| Formula | Symmetry | Method | Result | measured |
|---|---|---|---|---|
| Na3SeF | Pm-3m | the Bethe-Salpeter equation (on r2SCAN's bands) | BSE binding energy of the lowest singlet exciton 0.398 eV; first bright exciton energy above S_1 0.000 meV; total oscillator strength of the lowest bright exciton 3.97 per nm³; lowest bright exciton oscillator strength for optimally polarised light 4.0 per nm³; ΔE_ST 87.0 meV | - |
| TiNiBe₄ | F4̄3m, no. 216 | DFT-r2SCAN | volume 9.6 A^3/atom | - |
| Li₃Sc(BO₃)₂ | C2, no. 5 | PBEsol, of the electrons alone, at long wavelengths | refractive index n 1.792; Δn 0.082 | - |
| ScPd₂Be₂Al | Cmmm, no. 65 | DFT-r2SCAN | volume 14.2 A^3/atom | - |
| Nb₂MoGe₂ | P4/mbm, no. 127 | DFT-r2SCAN | theoretical density 8.74 g/cm3; E_hull (compound itself excluded from the hull) 88 meV/atom; atomisation energy per atom 5.57 eV atom⁻¹; DOS at E_F 0.54 per eV per atom | - |
| half-Heusler TiRhSb | F-43m | DFT-HSE06 | computed direct gap E_g^dir 2.38 eV | - |
| Ba₃SrNb₂O₉ | P6₃/m, no. 176 | r2SCAN+rVV10 | volume 16.3 A^3/atom | volume 16.36 Å³/atom (diffraction) |
| ThCr2Si2-type LaNi₂As₂ | - | DFT-r2SCAN | theoretical density 7.78 g/cm3; atomisation energy per atom 4.69 eV atom⁻¹; DOS at E_F 0.50 per eV per atom | - |